Calculated properties

Experimentally, AgInO2 (R-3m) has an optical gap of 1.9 eV (optical onset). We ran HSE06@PBE on delafossite silver indium oxide (R3̄m) and found that its theoretical band gap is 1.55 eV.

Experimentally, Co1 Ta2 (I4/mcm) has a volume of 15.49 Å³/atom (diffraction). We ran PET-OMat-S (machine-learned potential) on Co1 Ta2 (I4/mcm) and found that its atomic volume is 15.5 Å³ per atom.

We ran SevenNet-0 (machine-learned potential) on c-boron nitride (biaxial ε∥ = +0.5%, (111) plane) and found that its strain energy is 0.811 meV per atom and its average in-plane normal stress (+ tensile, − compressive) is 4.367 GPa.

When cubic BAs (F-43m) (+1.2% biaxial strain in the (001) plane) is calculated with PBE+D3, the effective mass of electrons is 0.30 m_0.

When CuI (γ, zincblende, F-43m) is measured, the band gap is 3.12 eV (direct). We ran WC on CuI (Cmcm) (remark: doubtful: the gap is so narrow that the bands may be crossed or inverted) and found that its theoretical lowest direct band-gap energy E_dir is 0.466 eV.

When Mg1 O2 Zn1 (P4/mmm) is calculated with DFT (PBEsol), the lattice parameter a is 3.003 Å, the c is 4.238 Å, the volumetric mass density is 5.288 g/cm³, the average nearest-neighbor distance ⟨dNN⟩ is 2.119 Å, the minimum first-shell distance around Mg is 2.119 Å and the first-shell Mg bond distance (max.) is 2.123 Å.

Measurements on ZnO (P63mc) find a volume of 11.90 Å³/atom (298 K, diffraction). We ran DFT (PBE) on wurtzite zinc oxide and found that its atomic volume is 12.3 Å³ per atom.

We ran DFT (r2SCAN) on C1 Hf2 N2 Zr1 (P3m1) and found that its bulk modulus B0 is 256 GPa.

Experimentally, unstrained SiC (zinc blende (3C, beta), F-43m) has a bulk modulus of 225 GPa (quoted earlier experiment). When SiC (silicon carbide) (P6̄m2) (biaxial ε∥ = -1.5%, (0001) plane) is calculated with rev-vdW-DF2, the bulk modulus B0 is 108 GPa.

In the lab, FeSe2 (Pnnm) shows a bulk modulus of 114.1 GPa (marcasite type (ferroselite), single crystal, 298 K, third-order Birch-Murnaghan fit, pressure derivative fixed at 4.6, X-ray diffraction under pressure). We ran DFT (PBEsol) on marcasite-type FeSe2 (Pnnm) and found that its bulk modulus B0 is 139 GPa.

Measurements on AlAs (F-43m) find a smallest direct gap of 3.14 eV (zincblende, 300 K, transmission). We ran HSE06@PBE on cubic aluminum arsenide and found that its theoretical lowest direct band-gap energy E_dir is 2.781 eV.

Measurements on CuAlO2 (R-3m) find a thermal conductivity of 3.5 W/(m K) (delafossite, 298 K) and a thermal conductivity of 3.5 W/(m K) (delafossite, 298 K, bulk material). When 3R-copper aluminum oxide is calculated with DFT (PBEsol), the wavenumber of the lowest-lying optical phonon at the Brillouin zone centre (negative if imaginary) is 153.7 cm^-1, the isotropic average of the lattice thermal conductivity tensor at 300 K is 60.30 W/mK, the κL perpendicular to c at 300 K is 54.50 W/mK, the lattice thermal conductivity in the c direction at 300 K is 71.91 W/mK and the isotopically pure lattice thermal conductivity κ_pure at 300 K, averaged over x, y and z is 61.18 W/mK.

We ran DFT (PBEsol) on Ni1 Si1 Ti1 (F4̄3m) and found that its wavenumber of the lowest-lying optical phonon at the Brillouin zone centre (negative if imaginary) is 304.1 cm^-1 and its optical anisotropy Δn (ne − no) is 0.000.

In experiments on ZnF2 (P42/mnm), the band gap is 7.0 eV. We ran HSE06@PBE on rutile zinc fluoride and found that its theoretical lowest direct band-gap energy E_dir is 6.111 eV.

We ran DFT (PBE) on PtIn2 (Fm-3m) and found that its near-Fermi-level density of states (DOS, window half-width ≈ 0.2 eV) is 0.393 states/eV per atom and its Fermi-surface average of vF is 11.05 10⁵ m/s.

We ran DFT (PBE) on RbH (rubidium hydride) (Fm3̄m) (in the KH lattice) (remark: without LO-TO splitting) and found that its top zone-centre optical mode is 557 cm^-1.